Calculated properties

Sc$_{2}$Ge$_{3}$Te$_{6}$ (No. 160) by rev-vdW-DF2 => average DOS within approximately ±0.4 eV of the Fermi level 0.242 states/eV per atom
SmPtSi$_{3}$ (No. 107), ε$_{biax}$ = -1.5% in the (001) plane, all other strains zero by PBE => average DOS within approximately ±0.2 eV of the Fermi level 1.712 states/eV per atom, near-E$_{F}$ spin polarization 84.01 %, highest spin magnetic moment among all atomic sites 5.383 μB, strain energy 6.336 meV/atom, mean in-plane stress σ$_{∥}$ (positive = tensile) -3.798 GPa
MgZn$_{3}$S$_{4}$ (No. 156) by r2SCAN+D3(BJ)-ATM (remark: without LO-TO splitting) => highest optical phonon frequency at Γ 399 cm-1
CrRbO$_{2}$ (No. 166), at a pressure of 10 GPa by PET-OMat-S (machine-learned potential) => cell volume per atom 14.0 Å3/atom
PbGeSSe (No. 160) by vdW-DF-cx (remark: without LO-TO splitting) => highest optical phonon frequency at Γ 203 cm-1
CaAl2 (I4/mmm) by PET-OMat-S (machine-learned potential) => cell volume per atom 22.2 Å3/atom [expt.: CaAl2 (Fd-3m): volume 21.49 Å³/atom (diffraction)]
In4C2Ge (R3m), at 2 GPa by LDA => average DOS within approximately ±0.2 eV of the Fermi level 0.323 states/eV per atom
Cr$_{2}$MnB$_{2}$ (No. 58) by PBE => a-axis length 6.874 angstrom, length of lattice vector b 8.932 angstrom, lattice parameter c 2.872 angstrom
LaYV2O8 (I-4m2) by PBEsol => formation energy -3.11 eV atom⁻¹
CdTe (P63/mmc) by TPSS => calculated energy band gap 0.00 eV [expt.: CdTe (phase not stated): band gap 1.44 eV (298 K, one of two polymorphs)]
PbZnTe2 (R-3m), at 2 GPa by PBEsol => average DOS within approximately ±0.2 eV of the Fermi level 0.225 states/eV per atom, average v$_{F}$ 6.563 10⁵ m/s
Ga$_{3}$AlN$_{4}$ (No. 8), under uniaxial strain of +3% in the [001] direction, other dimensions fixed by PBEsol => hole effective mass m$_{h}$* harmonically averaged over directions 0.461 m_e, strain energy 10.47 meV/atom, uniaxial stress (tension positive) 10.06 GPa
RbBiO$_{2}$ (No. 166) by PBE => cell volume per atom 19.1 Å3/atom
AlVC$_{2}$ (No. 156) by PET-OMat-S (machine-learned potential) => G$_{H}$ 40.01 GPa, Young's modulus E in the Hill approximation 111.3 GPa, c$_{11}$ 250.2 GPa, c$_{12}$ 221.8 GPa, c$_{13}$ 90.42 GPa, c$_{33}$ 258.1 GPa
Sc$_{3}$Al$_{5}$N$_{8}$ (No. 8), same cell size and shape as Ga$_{3}$Al$_{5}$N$_{8}$ by PBEsol => mean nearest-neighbour distance 1.871 angstrom, average Sc-site bond length (4 nearest neighbors) 2.005 angstrom
Mg$_{3}$CdSnSiO$_{8}$ (No. 160) by PBEsol => G$_{H}$ 62.75 GPa, Young's modulus E in the Hill approximation 165.7 GPa, c$_{11}$ 241.6 GPa, c$_{12}$ 115.1 GPa, c$_{13}$ 105.8 GPa
Pt$_{2}$Co$_{3}$AgAl$_{6}$ (No. 164) by revPBE => net spin moment 0.14 μ_B/atom
YSc$_{2}$AlN$_{4}$ (No. 5) by PBEsol => ΔE relative to the Pmm2 configuration -36.88 meV/atom
Ag (Fm-3m) by PBE => cell volume per atom 17.8 Å3/atom [expt.: volume 17.06 Å³/atom (diffraction)]
LiIn (No. 166) by PBEsol => formation energy -0.20 eV atom⁻¹
Li$_{2}$NbAsO$_{6}$ (No. 146), uniaxially strained by -1.5% along [0001] by PET-OMat-S+D3(BJ) (machine-learned potential) => strain energy 1.086 meV/atom, uniaxial stress (tension positive) -2.115 GPa
TiCr$_{4}$C$_{5}$ (No. 166) by PET-OMat-S (machine-learned potential) (remark: without LO-TO splitting) => highest optical phonon frequency at Γ 702 cm-1
PtNiAl$_{2}$ (No. 123), shear strain of +1.12% between the [010] and [001] directions by PBEsol => mean nearest-neighbour distance 2.528 angstrom, shortest center-to-vertex distance in the Ni coordination polyhedron 2.495 angstrom, longest Ni–X distance (X = first-shell neighbor) 2.514 angstrom
TaGe$_{2}$ (No. 139), uniaxially strained by +1% along [100] by PBEsol => calculated energy band gap 0.00 eV [expt.: unstrained TaGe2 (C40, P6222): band gap 0 eV (a metal, no gap)]
Mn$_{7}$OsRu$_{8}$Sn$_{8}$ (No. 139) by PBE => formation energy 0.12 eV atom⁻¹
YPO$_{4}$ (No. 141), same cell size and shape as YAsO$_{4}$ by HSE06@PBE => calculated energy band gap 7.27 eV [expt.: unstrained YPO4 (I41/amd): band gap 8.1 eV]
Ge$_{2}$BiGaS$_{5}$ (No. 156), at a pressure of 3 GPa by HSE06 => calculated energy band gap 0.46 eV
K2Zn6O7 (P42/mnm), -1.5% biaxial strain in the (100) plane by r²SCAN => electron effective mass 0.27 m_e
wurtzite AlN (P63mc) by SevenNet-l3i5 (machine-learned potential) (remark: without LO-TO splitting) => highest optical phonon frequency at Γ 729 cm-1 [expt.: AlN (F-43m): highest zone-centre phonon 646 cm⁻¹ (film, infrared spectroscopic ellipsometry)]
Sb$_{2}$As$_{2}$Se$_{3}$Te$_{3}$ (No. 6), under uniaxial strain of +2.4% in the [100] direction, other dimensions fixed by PET-OMAD-S+D3(BJ) (machine-learned potential) => strain energy 2.590 meV/atom, uniaxial stress (tension positive) 1.300 GPa
WSSe (No. 187) by PET-MAD-S 1.6+D3(BJ) (machine-learned potential) => cell volume per atom 19.3 Å3/atom
ScAgBr$_{4}$ (No. 10) by LDA => hole effective mass m$_{h}$* harmonically averaged over directions 0.836 m_e, G$_{H}$ 8.82 GPa, Young's modulus E in the Hill approximation 23.22 GPa, ν$_{H}$ 0.316